Simulation summary

Task: estimate the hybrid DFT (HSE06) result for BPS₄ [I222].
Answer: calculated E_g^dir 3.26 eV and calculated E_gap with SO coupling 3.09 eV
Experimentally, BPS4 (alloy, Ibam) has a band gap of 3.3 eV (UV-vis-NIR spectroscopy).